DFT results

Ni$_5$In$_2$Sn in Cmmm, No. 65 by HSE03 => calculated bandgap energy 0.00 eV
Ir2Co5 in R-3m, (11-20) surface, 5.2 Å film by r2SCAN (remark: doubtful: it includes the strain energy of another functional's geometry) => surface energy σ 2.53 J/m2
(001)-oriented CeScSb surface in I4/mmm, No. 139, 8.1 Å film by PBEsol => vacuum work function 2.36 eV
(110)-oriented Pt$_5$Au surface in P4/mmm, No. 123, 9.9 Å film by PBEsol => vacuum work function 5.74 eV
tetragonal SrTiO$_3$ in I4/mcm, No. 140, Nb replacing Ti, 1 in 8 by r2SCAN (remark: doubtful) => total spin magnetic moment of the cell 0.477 μB, highest spin moment of any atom 0.073 μB
KNaTl$_2$Br$_4$ in P2/m, No. 10, In replacing Tl (site 1 of 2), 1 in 8 by BLYP (remark: doubtful: it includes the strain energy of another functional's geometry) => substitution energy E$_{sub}$ 0.26 eV
YIrInGa4 in P4/mmm, neutral In-on-Ga antisite, 28-atom cell, from the pure elements by r2SCAN => defect formation energy 0.40 eV
Li in Immm, No. 71, Ti on a lattice site, 1 in 48 by PBEsol => lattice constant a 3.029 angstrom, b 3.039 angstrom, lattice parameter c 4.343 angstrom, mean dopant–neighbour distance over the 12 closest atoms 3.011 angstrom, relative change in mean atomic volume -1.003 %
ordered ZrS$_{1.5}$Se$_{0.5}$ in Pmn2$_1$, No. 31, 2D form, 4 layers by HSEsol (remark: doubtful) => IP 6.71 eV; vs experiment: ZrS1.5Se0.5 (alloy, P-3m1): ionisation energy 6.74 eV ((001) face, photoemission threshold)
HfNiGe$_2$ in Pmn2$_1$, No. 31 by r2SCAN+rVV10 => average DOS within approximately ±0.2 eV of the Fermi level 0.385 states/eV per atom
V2CrCo in P4/mmm, neutral Cr vacancy, 32-atom cell by PBEsol => average DOS within approximately ±0.4 eV of the Fermi level 1.046 states/eV per atom, spin polarisation of the electronic states near the Fermi level 14.42 %, total spin magnetic moment of the cell 6.156 μB, highest spin moment of any atom 0.841 μB
(010)-oriented Zr$_2$Ti$_3$RuN$_6$ surface in C2/m, No. 12, 9.2 Å film by r2SCAN+D3(BJ) => calculated bandgap energy 0.00 eV
(001)-oriented monazite-type SrSeO$_4$ surface, 3.5 Å film by PBEsol => calculated E$_g$^dir 4.037 eV
(010)-oriented InAuZrTe$_3$ surface in P2$_1$/m, No. 11, 8.1 Å film by r2SCAN (remark: doubtful: it includes the strain energy of another functional's geometry) => surface energy σ 0.31 J/m2
Hf$_3$Zr$_3$ZnBi$_2$ in P31m, No. 157, P replacing Bi, 1 in 12 by BEEF-vdW (remark: doubtful: it includes the strain energy of another functional's geometry) => substitution energy E$_{sub}$ -1.60 eV
Mg$_3$Y$_3$PdGa$_2$ in P31m, No. 157, neutral Pd-on-Ga antisite defect, 27-atom cell by LAK => average DOS within approximately ±0.4 eV of the Fermi level 0.679 states/eV per atom
Au5Cu in P-62m, (10-10) surface, 17.0 Å film by r2SCAN+SOC => calculated bandgap energy 0.00 eV
Ni$_3$AuBi$_8$ in R-3, No. 148 by MACE-MPA-0 (machine-learned potential) => ΔH$_f$ -0.01 eV per atom
SrCaRu$_2$Ge$_2$ in P4mm, No. 99, neutral Ca-site vacancy, 24-atom cell by PBEsol => average DOS within approximately ±0.4 eV of the Fermi level 0.561 states/eV per atom
(100)-oriented Hf$_2$Nb$_3$TiC$_6$ surface in C2/m, No. 12, 4.8 Å film by r2SCAN => average DOS within approximately ±0.2 eV of the Fermi level 0.470 states/eV per atom
RbGa$_2$F$_7$ in Cmmm, No. 65 by HSE06 => m$_e$* 0.46 mₑ
BaAuIn$_3$ in I4mm, No. 107 by r2SCAN+D3(BJ) => calculated bandgap energy 0.00 eV
A-La$_2$O$_3$ by r2SCAN => calculated widest DOS gap near the Fermi level E$_F$ 4.226 eV, calculated energy gap between occupied and unoccupied states 4.226 eV; vs experiment: band gap 5.5 eV (optical edge)
Ba$_2$Au$_3$Ge in Pmm2, No. 25 by PBEsol => average DOS within approximately ±0.4 eV of the Fermi level 0.531 states/eV per atom
Mg2ScTi3S8 in R-3m, N substituting for S (next to 1 Mg and 3 Ti), 1 in 16 by mBEEF (remark: doubtful: it includes the strain energy of another functional's geometry) => substitution energy E$_{sub}$ 0.77 eV
Ca3NbN3 in Cmcm, O substituting for N (6-fold site), 1 in 12 by DD-r2SCANH (remark: doubtful: the k-mesh, or the interpolation on it, may be too coarse) => calculated widest DOS gap near the Fermi level E$_F$ 0.563 eV
MnCu4S5 in I-4, (100) surface, 12.1 Å film by vdW-DF2 => vacuum work function 5.71 eV
(001)-oriented MnP-type RhSb surface, 12.6 Å film by PET-OMAD-S (machine-learned potential) => surface energy σ 1.10 J/m2
Co2Pd3Si10 in Immm by PBEsol => average DOS within approximately ±0.4 eV of the Fermi level 0.213 states/eV per atom
GaSF, neutral S vacancy in a sheet, 48-atom cell by PBEsol (remark: doubtful) => E$_{vac}$ − E$_{CBM}$ 4.42 eV
LaZrGe in P4/nmm, No. 129, neutral La-site vacancy, 24-atom cell by HSE06 => average DOS within approximately ±0.4 eV of the Fermi level 0.847 states/eV per atom
YGaF$_6$ in Fm-3m, No. 225 by PBEsol => calculated bandgap energy 6.71 eV